1. trigonal Mn3NaO8Y (P3m1): PBE+U cell volume per atom 12 Å³/atom
2. monoclinic BMgNaO3 (C2/c): GGA-PBEsol cell volume per atom 10 Å³/atom [expt.: volume = 10.02 Å³/atom (295 K, diffraction)]
3. Fe2Ni (P-3m1), -1.2% biaxial strain in the (0001) plane: CHGNet 0.3.0 (machine-learned potential) cell volume per atom 11 Å³/atom
4. B3 OZn: r²SCAN cell volume per atom 12 Å³/atom [expt.: OZn (P63mc): volume = 11.90 Å³/atom (298 K, diffraction)]
5. CoNiGeSi (Pmm2), +1.6% uniaxial strain along [001]: PET-OMat-S (machine-learned potential) (remark: doubtful: it relaxed to a cell whose proportions differ from the given one's by over 8%) cell volume per atom 12 Å³/atom
6. orthorhombic NbNi6Ta (Pmm2), biaxially strained by -1.5% in the (100) plane: GGA-PBE cell volume per atom 12 Å³/atom
7. Ge2Si3 (Imm2): DFT-LDA cell volume per atom 20 Å³/atom
8. bcc Ta, 20 GPa: GGA-PBE cell volume per atom 17 Å³/atom [expt.: Ta (Im-3m) at ambient pressure: volume = 18.01 Å³/atom (diffraction)]
9. MgZnSi2N4 (P21), +1.5% biaxial strain in the (001) plane: GGA-PBEsol cell volume per atom 11 Å³/atom
10. 1T-Se2Sn, biaxially strained by +1.5% in the (0001) plane: rev-vdW-DF2 cell volume per atom 27 Å³/atom [expt.: unstrained Se2Sn (P-3m1): volume = 25.73 Å³/atom (diffraction)]
11. NaCl-type HK: PET-OMAD-S (machine-learned potential) cell volume per atom 22 Å³/atom [expt.: volume = 23.15 Å³/atom (diffraction)]
12. tetragonal InN2Sc (P4/mmm), +1% uniaxial deformation along [110]: DFT-LDA cell volume per atom 12 Å³/atom
13. tetragonal MoO6Re (P4mm): PET-OMat-S (machine-learned potential) cell volume per atom 14 Å³/atom
14. NaCl-type SeSn: r²SCAN cell volume per atom 27 Å³/atom [expt.: volume = 27.27 Å³/atom (diffraction)]
15. monoclinic PdPtSi4Ti2 (Pm): MACE-MPA-0 (machine-learned potential) (remark: doubtful: it relaxed to a cell whose proportions differ from the given one's by over 8%) cell volume per atom 16 Å³/atom
16. trigonal O8Si2SnTi (P3), 4.5 GPa: rigid-ion Morse (force field) cell volume per atom 18 Å³/atom
17. rhombohedral AlO3V (R-3), biaxially strained by -4.5% in the (0001) plane: MACE-MPA-0 (machine-learned potential) cell volume per atom 9 Å³/atom
18. orthorhombic As4GaIn3 (Amm2): GGA-PBE cell volume per atom 28 Å³/atom
19. hcp Cd: r²SCAN cell volume per atom 22 Å³/atom [expt.: volume = 21.59 Å³/atom (diffraction)]
20. trigonal AlGa3P2Sb2 (P3m1): PET-MAD-S 1.6 (machine-learned potential) cell volume per atom 24 Å³/atom
21. hexagonal GaInS6Y2 (P-6m2), 1.5 GPa: PET-MAD-S 1.6 (machine-learned potential) cell volume per atom 23 Å³/atom
22. NaLaMn2O6 (P4/mmm), +1.6% uniaxial strain along [110]: GGA-PBEsol (remark: not the ground state) cell volume per atom 11 Å³/atom
23. monoclinic Cd3HgSe2Te2 (Pm): GGA-PBEsol cell volume per atom 31 Å³/atom
24. marcasite-type OsP2 (Pnnm), -2% uniaxial strain along [100]: MACE-MPA-0 (machine-learned potential) cell volume per atom 15 Å³/atom [expt.: unstrained OsP2 (Pnnm): volume = 14.64 Å³/atom (diffraction)]